Computed values

* β-molybdenum digermanide [I4/mmm]: PBE lowest ω_opt(Γ) (< 0 if imaginary) 182.9 cm⁻¹
* ZrO2 [P42/nmc], +3% biaxial strain in the (001) plane: r2SCAN+SOC mean atomic volume 11.9 Å³ per atom; vs expt.: unstrained ZrO2 (P42/nmc): volume = 11.13 Å³/atom (diffraction)
* AuCuSn2 [Imm2], +2% biaxial strain in the (010) plane, other dimensions held: SevenNet-0 (machine-learned potential) E_strained − E_unstrained 7.741 meV per atom, average in-plane stress (σxx + σyy)/2 (tensile > 0) 2.720 GPa
* PtIrSi [F-43m]: PET-OMat-S (machine-learned potential) mean atomic volume 15.3 Å³ per atom
* wurtzite zinc(II) oxide, +3% isotropic strain within the (0001) plane: PET-MAD-S 1.6 (machine-learned potential) mean atomic volume 12.1 Å³ per atom; vs expt.: unstrained ZnO (P63mc): volume = 11.80 Å³/atom (diffraction)
* cubic Ba2BiTaO6 [Fm-3m]: HSE06 calculated minimum vertical band gap 3.777 eV; vs expt.: Ba2BiTaO6 (R-3): band gap = 3.2 eV (film, 40 nm, optical absorption)
* Cs2CuF6 [Fm-3m], -1.5% biaxial strain in the (001) plane: PBEsol net magnetic moment μ 0.11 μB per atom
* GeSc₂S₂Te₂ [I-4m2]: PBE mean atomic volume 24.8 Å³ per atom
* SnGeSi₆ [P-42m]: GFN1-xTB (tight binding) (remark: without LO-TO splitting) maximum zone-center phonon frequency (no LO-TO splitting) 444 cm⁻¹
* TiHfSe₂Te₂ [Pm]: PBE+D3(BJ) formation enthalpy -0.98 eV/atom
* CaF2-type nickel disilicide, -1.2% isotropic strain within the (001) plane: GFN1-xTB (tight binding) mean atomic volume 15.0 Å³ per atom; vs expt.: unstrained NiSi2 (Fm-3m): volume = 13.17 Å³/atom (diffraction)
* SnGe [I212121], -2.4% biaxial strain in the (001) plane: GFN1-xTB (tight binding) mean atomic volume 27.6 Å³ per atom
* rutile nickel(II) fluoride [P4₂/mnm], uniaxial [110] strain of +0.8%: PET-OMat-S (machine-learned potential) mean atomic volume 11.6 Å³ per atom; vs expt.: unstrained NiF2 (P42/mnm): volume = 11.12 Å³/atom (diffraction)
* rutile MoO2 [P42/mnm], started as rutile: PBEsol net magnetic moment μ 0.65 μB per atom
* Cu₂CoPtAl₄ [Cmmm], -1% isotropic strain within the (100) plane: MACE-MPA-0 (machine-learned potential) (remark: doubtful: it relaxed to a cell whose proportions differ from the given one's by over 8%) mean atomic volume 13.0 Å³ per atom
* Nb₂WMoS₈ [Cm]: LDA (remark: doubtful) DOS near EF (about ±0.4 eV) 0.442 states/eV per atom
* La₅Si₃ [P6₃/mcm]: PBEsol crystallographic density Dx 5.670 g/cm³, ⟨dNN⟩ 3.087 Å, lattice parameter a 8.861 Å, c-axis length 6.708 Å, average Si-site bond length (11 nearest neighbors) 3.359 Å; vs expt.: La5Si3 (I4/mcm): density = 5.828 g/cm³ (X-ray)
* WMoN₂ [P-6m2]: WC (remark: doubtful: it includes the strain energy of another functional's geometry) formation enthalpy -0.39 eV/atom
* GaAlAsP [Pm], -4.5% uniaxial strain along [010]: GLLB-SC me* 0.32 m₀
* VCo₂Ge [Fm-3m], at the lattice parameters of VCo₂Si: LDA DOS near EF (about ±0.2 eV) 1.331 states/eV per atom, average Fermi velocity 1.630 10⁵ m/s, electron spin polarization in an energy window around EF -12.44 %, largest atomic spin magnetic moment 0.765 μ_B
* W₂S₃Se [R3m]: optB88-vdW (remark: doubtful: it includes the strain energy of another functional's geometry) formation enthalpy -0.89 eV/atom
* indium bismuthide (InBi) [Fm-3m]: RPBE DOS near EF (about ±0.2 eV) 0.710 states/eV per atom, average Fermi velocity 10.33 10⁵ m/s
* gallium(II) sulfide (GaS), 2D sheet, in-plane εxx = εyy = +1.5%: rev-vdW-DF2 conduction band minimum below the vacuum level 4.24 eV
* BST50 (BaSrTi₂O₆) [P4/mmm], P = 3 GPa: PET-MAD-S 1.6 (machine-learned potential) mean atomic volume 12.1 Å³ per atom